Calculated properties

The (101̄1) facet of LaY₄ [R3̄m, rhombohedral] (9.2-Å-thick slab) was studied in DFT-HSE06, where its density of states within about 0.2 eV of the Fermi level equals 1.502 states/eV per atom.
Within r2SCAN+D3(BJ), Zn_Ag in a sheet of Ag₂TcBr₆ (substitution level 1/8) is found to have a work function of 5.91 eV.
Within DFT-HSE06, the (010) surface of Sc6As5Se [C2/m] (5.7 Å film) is found to have a computed band gap of 0.00 eV.
A (001) film of WMoIrAg (about 10 Å thick (on the ordered crystal's own axes)) was studied in DFT-r2SCAN, where its density of states within about 0.2 eV of the Fermi level equals 0.906 states/eV per atom.
Neutral v_Pd in VPt₂Pd [P4/mmm, tetragonal] (supercell size: 32 atoms, reference: pure elements) was studied in DFT-r2SCAN, where its defect formation energy equals 1.62 eV.
Within DFT-HSE06, Cu₂HgGeS₂Se₂ [P1, triclinic] is found to have a computed band gap of 0.79 eV.
Within PET-OMat-S (machine-learned potential), MgTiCuIn [P4mm, tetragonal] is found to have a lowest optical phonon at the zone centre (negative if imaginary) of 88.29 cm⁻¹.
Within DFT-PBEsol, the (110) surface of Ba4GaO [Pmn21] (12.4 Å film) is found to have a density of states within about 0.2 eV of the Fermi level of 0.895 states/eV per atom.
Within optB88-vdW, the (110) facet of MoRh₃Zn₂ [P4/mmm, tetragonal] (4.0-Å-thick slab) is found to have a density of states within about 0.2 eV of the Fermi level of 0.961 states/eV per atom.
Within vdW-DF3-opt1, the (11-20) surface of MgB [R-3m] (9.4 Å film) (remark: doubtful) is found to have a density of states within about 0.2 eV of the Fermi level of 0.336 states/eV per atom.
Within AM05, Au_Ga in CaZn₂GaSi [I4̄m2, tetragonal] (substitution level 1/5) is found to have a density of states within about 0.4 eV of the Fermi level of 0.278 states/eV per atom.
Within OFR2, Au₂Sn₃ [R3̄c, rhombohedral] is found to have a density of states within about 0.4 eV of the Fermi level of 0.445 states/eV per atom.
Within DFT-r2SCAN, a neutral C-on-Ge antisite (next to 3 Ge and 1 Si) in Ge3Si2C [P3m1] (24-atom cell, from the pure elements) is found to have a defect formation energy of 0.72 eV.
The (11-20) surface of Ta2NbWC3 [R3m] (4.6 Å film) was studied in DFT-HSE06, where its computed band gap equals 0.00 eV.
4H-SnS₂ [P6₃mc, hexagonal] was studied in r2SCAN+D3(BJ)-ATM, where its computed widest gap near the Fermi level equals 1.628 eV and its computed gap between filled and empty levels equals 1.628 eV. Experiment gives it a band gap of 2.22 eV (4-layer polytype, optical absorption).
Within DFT-PBEsol, Cu₇Zn₂ [P6̄2m, hexagonal] is found to have a volume of 11.8 Å³/atom.
Cu₄Zn₃ [C2/m, monoclinic] was studied in DFT-HSE06, where its computed band gap equals 0.00 eV.
Pd_Ni in NiAlGe [F4̄3m, cubic] (substitution level 1/8) was studied in DFT-HSE06, where its substitution energy equals -0.22 eV.
Within PET-OMAD-S (machine-learned potential), the (110) facet of Na₃BrI₂ [I4/mmm, tetragonal] (6.3-Å-thick slab) is found to have a surface energy of 0.10 J/m2.
Within DFT-r2SCAN, the (010) facet of Ni₂GaGe₂ [Pmmn, orthorhombic] (8.2-Å-thick slab) is found to have a mean distance to the nearest neighbour of 2.416 Å, a distance between the film's outermost nuclei of 6.473 Å and a shortest distance between two atoms of 2.362 Å.
Within DFT-r2SCAN, Ta₂Pt [I4/mcm, tetragonal] is found to have a volume of 17.6 Å³/atom.
Rb₂NbF₂Br₄ [C2/m, monoclinic] was studied in PET-MAD-S 1.6 (machine-learned potential), where its lowest optical phonon at the zone centre (negative if imaginary) equals 27.17 cm⁻¹.
Within MACE-MPA-0 (machine-learned potential), ZrNbRuC [P-6m2] is found to have an elastic constant C44 of 44.17 GPa, a Poisson's ratio (Hill average) of 0.353, a longitudinal speed of sound in a polycrystal of 5.838 km/s, a transverse speed of sound in a polycrystal of 2.782 km/s and an elastic Debye temperature of 379.1 K.
Within MACE-MPA-0 (machine-learned potential), HfTiCrIr [I4/mmm] is found to have a bulk modulus of 160 GPa.